Calculated properties

[DFT-r2SCAN] CsBe₄P₃ [P4/mmm], +2% uniaxial strain along [100]: cell volume per atom = 17 A^3/atom
[DFT-HSE06] Ir₃CuAl₄ [P4/mmm]: cell volume per atom = 13 A^3/atom
[PET-MAD-S 1.6 (machine-learned potential)] Mg₂Cd₃SSe₄ [R3m], +0.75% biaxial strain in the (0001) plane: cell volume per atom = 27 A^3/atom
[MACE-MPA-0 (machine-learned potential)] Al₂In₂PAsSb₂ [Fmm2]: cell volume per atom = 28 A^3/atom
[PET-OMAD-S (machine-learned potential)] Si₂S₃O [C2], +3% biaxial strain in the (010) plane: cell volume per atom = 21 A^3/atom
[SevenNet-l3i5 (machine-learned potential)] MgCdSn₂Sb₄ [I4̄]: cell volume per atom = 36 A^3/atom
[r²SCAN+rVV10] GeClBr [C2/m]: cell volume per atom = 29 A^3/atom
[GFN1-xTB (tight binding)] 1T-TiS₂ [P3̄m1], -1% uniaxial strain along [11-20] (remark: doubtful: it relaxed to a cell whose proportions differ from the given one's by over 8%): cell volume per atom = 17 A^3/atom [measured: unstrained TiS2 (P-3m1): volume = 19.14 Å³/atom (diffraction)]
[PET-OMat-S (machine-learned potential)] LiYPdGe [F4̄3m]: cell volume per atom = 17 A^3/atom
[SCAN] BTaO4 [F-43m]: cell volume per atom = 18 A^3/atom [measured: BTaO4 (I41/amd): volume = 8.82 Å³/atom (diffraction)]
[HSE06+D3(BJ)] VClBr₃ [Pmn2₁], at 4 GPa: cell volume per atom = 25 A^3/atom
[DFT-r2SCAN] SnHfO3 [R3m], started as R3c: cell volume per atom = 14 A^3/atom
[DFT (LDA)] CsK2Na2H5 [C2/m]: cell volume per atom = 19 A^3/atom
[DFT-r2SCAN] Cd₆SeTe₅ [P3m1]: cell volume per atom = 34 A^3/atom
[mBEEF] Rb₅NaO₂Te [P4/mmm]: cell volume per atom = 37 A^3/atom
[PET-MAD-S 1.6 (machine-learned potential)] Cu3In [Pm-3m]: cell volume per atom = 14 A^3/atom
[WC] InGa₃As₄ [Amm2]: cell volume per atom = 26 A^3/atom
[DFT-HSE06] NiAg₈ [I4/mmm]: cell volume per atom = 17 A^3/atom
[r²SCAN+rVV10] Ta₂O₅ [Cmmm], +2.4% biaxial strain in the (100) plane: cell volume per atom = 14 A^3/atom [measured: unstrained Ta2O5 (Pmmm): volume = 12.73 Å³/atom (diffraction)]
[SevenNet-l3i5 (machine-learned potential)] CaInMnF6 [P312] (remark: doubtful: it relaxed to a cell whose proportions differ from the given one's by over 8%): cell volume per atom = 16 A^3/atom
[PET-OMAD-S (machine-learned potential)] Li₂O [P4₂/mnm]: cell volume per atom = 9 A^3/atom [measured: Li2O (Fm-3m): volume = 8.23 Å³/atom (diffraction)]
[SevenNet-0 (machine-learned potential)] Sr₃Sc₂O₆ [I4/mmm]: cell volume per atom = 15 A^3/atom
[r²SCAN+D4+SOC] RbMgH₂F [P4/mmm], +1.5% uniaxial strain along [110]: cell volume per atom = 14 A^3/atom
[optB88-vdW] KCuC₂ [P4₂/mmc]: cell volume per atom = 23 A^3/atom [measured: volume = 22.92 Å³/atom (diffraction)]
[SG4] VTa₂NbC₄ [Pmmm]: cell volume per atom = 10 A^3/atom
[GFN1-xTB (tight binding)] InGa2As3 [C2221]: cell volume per atom = 24 A^3/atom
[rVV10] Zr₃S₅Te [P3m1], +1.5% uniaxial strain along [11-20]: cell volume per atom = 25 A^3/atom
[DFT-HSE06] TiNb₂Ga [P4₂/mmc]: cell volume per atom = 17 A^3/atom
[DFT (LDA)] TaNi₂As₂ [P3̄m1]: cell volume per atom = 15 A^3/atom
[DFT-PBEsol] ZnIn2GeN4 [I-42m]: cell volume per atom = 13 A^3/atom
[DFT-HSE06] TiPtNiZn [I4̄m2]: cell volume per atom = 14 A^3/atom
[r²SCAN+D3(BJ)] Sn₂TeSe₆ [P3̄1m]: cell volume per atom = 27 A^3/atom